First-principles data

Experimentally, Se (P3121) has a C33 of 76.1 GPa (trigonal, single crystal, 298 K), a C44 of 18.3 GPa (single crystal), a Poisson's ratio of 0.27, a longitudinal speed of sound of 3350 m/s (293 K) and a Debye temperature of 150 K (hexagonal, low-temperature value). Experimentally, Se (amorphous) has a transverse speed of sound of 0.96 km/s (290 K). At the optB88-vdW level, trigonal elemental selenium (remark: doubtful: it relaxed to a cell whose proportions differ from the given one's by over 8%) shows an elastic modulus C33 of 86.13 GPa, an elastic modulus C44 of 28.52 GPa, a Voigt-Reuss-Hill Poisson ratio ν_VRH of 0.245, an aggregate compressional wave velocity V_P of 2.973 km s⁻¹, a speed of sound (shear waves, polycrystal) of 1.728 km s⁻¹ and a Debye temperature from elastic constants of 192.2 K.
At the rev-vdW-DF2 level, TiSn₂Se₆ (R-3, #148) shows an E_f of -0.5 eV per atom.
At the rev-vdW-DF2 level, Ti₂MoS₂Se₄ (P3m1, #156) shows a mean atomic volume of 20 Å3/atom.
At the PBE level, Li₂TaNbO₆ (C2, #5) shows a mean atomic volume of 13 Å3/atom.
According to r2SCAN, TiTaSiGe (Pmmm, #47) has a mean atomic volume of 16 Å3/atom.
According to PBE, ordered Sn₀.₅Si₀.₅O₂ (P2, #3) (+0.8% biaxial strain in the (100) plane) has an energy difference ΔE with respect to the unstrained lattice of 0.154 meV atom⁻¹ and an average in-plane stress (tensile positive) of 0.454 GPa.
According to PBE, CrHfCN (P4/mmm, #123) has a net spin moment of 0.5 Bohr magnetons per atom.
According to PBE, Cd8S3Se5 (C2/m) has an E_f of -0.5 eV per atom.